First-principles data

compound, symmetry, case, theory, computed band-gap energy [eV], expt.
Sc₂TaVAl₂As₂, "Pm, No. 6", at a pressure of 3 GPa, DFT (PBEsol), 0.00, -
24R-SiC, -, -, WC, 1.63, "band gap 2.73 eV (24R, 8 K, exciton energy gap)"
MgHfO₃, "I4/mcm, No. 140", -, HSE06@PBE, 3.62, -
WSSe, -, "two-dimensional (2D) nanosheet, -1% equibiaxial in-plane strain", HSE03, 2.19, -
ordered Mg₀.₅Hg₀.₅S, "R3m, No. 160", "+3% biaxial strain in (0001), no Poisson relaxation", DFT (r2SCAN), 0.97, -
Pt₂CuZn, "Fm3̄m, No. 225", -, WC, 0.00, -
Ta₂WZrSi₄, "Pmm2, No. 25", -, DFT (PBE), 0.00, -
orthorhombic ZnSiN2, Pna21, -, HSE06@PBE, 4.94, -
rocksalt GaN, -, +1.6% uniaxial strain parallel to [111], DFT-LDA, 0.48, "unstrained GaN (hexagonal, P63mc): band gap 3.5 eV (0 K)"
WNbSe2Te2, P-6m2, -, LAK, 0.00, -
InN, -, +1.5% uniaxial strain parallel to [0001], DFT (PBEsol), 0.00, "unstrained InN (wurtzite, P63mc): band gap 0.7 eV (298 K, approximate)"
MnZnSb2O7, C2, -, HSEsol, 1.57, -
MgCd5S3Se3, P3m1, -, revPBE, 1.05, -
ordered Ge₀.₂₅Si₀.₇₅O₂, "P4̄, No. 81", under biaxial strain of +1.6% in the (001) plane, HSE06@PBE, 7.06, -
MoW2N3, I4/mmm, -, DFT (PBE), 0.00, -
SrZn₂Sb₂, "P3̄m1, No. 164", +1.5% uniaxial strain parallel to [112̄0], DFT (r2SCAN), 0.00, "unstrained SrZn2Sb2 (P-3m1): band gap 0.27 eV (polycrystal, thermal gap from the Seebeck maximum)"